formula, symmetry, case, theory, volume per atom [Å³ per atom], measured
InAlSb2, F-43m, -, PET-OMat-S (machine-learned potential), 33.3, -
TiHfCN, P4/mmm, -, GGA-PBE, 11.2, -
ScInN2, P4/mmm, -, GGA-PBEsol, 11.9, -
Al8P4Sb3As, R3m, biaxially strained by -4.5% in the (0001) plane, PET-OMAD-S (machine-learned potential), 22.3, -
Li2BiNbO6, R-3, -, GGA-PBEsol, 11.4, -
CdSnO2, P4mm, P = 1.5 GPa, PET-OMat-S+D3(BJ) (machine-learned potential), 16.0, -
Mg2SeTe, R3m, -, LDA, 29.3, -
hawleyite (cadmium sulphide), -, -, PET-OMAD-S (machine-learned potential), 24.7, volume 24.81 Å³/atom (diffraction)
NaLa4NiO8, Cmmm, -, PBE+U, 13.9, -
Pt2Ge, P63/mmc, at 20 GPa, r²SCAN, 14.2, -
Li4NiTeO6, C2, -, PBE+U, 9.4, -
Hg6SeSTe4, C222, -, PET-MAD-S 1.6+D3(BJ) (machine-learned potential), 32.3, -